Computed values

| crystal | space group | method | remark | cell volume per atom [Å³ per atom] | measured |
|---|---|---|---|---|---|
| yttrium dialuminide | I4_1/amd, tetragonal | PET-OMAD-S (machine-learned potential) | - | 19.8 | - |
| chalcopyrite magnesium germanium phosphide | - | vdW-DF-cx | - | 22.8 | - |
| La2ScAlO6 | R-3 | PBE | - | 12.4 | - |
| SnMoSe2S2 | Pm, monoclinic | PBE+D3(BJ) | - | 21.3 | - |
| InAl2SbAs2 | Imm2, orthorhombic | PBEsol | - | 26.4 | - |
| YLuSi2O7 | C2 | PBE | - | 13.1 | - |
| CNH6F | R3m, rhombohedral | PBE+D3(BJ) | - | 8.3 | - |
| HfTiO4 | P21/m | MACE-MPA-0+D3(BJ) (machine-learned potential) | doubtful | 19.0 | - |
| ZrFe6Si3Ge3 | P3m1 | PBEsol | not the ground state | 12.6 | - |
| 1T-titanium diselenide | - | PBE+D2 | - | 21.9 | volume 21.60 Å³/atom (diffraction) |
| SrPbHfTiO6 | Pmmm, orthorhombic | PBEsol | - | 13.0 | - |
| Ga6P5N | P31m, trigonal | PBEsol | - | 18.3 | - |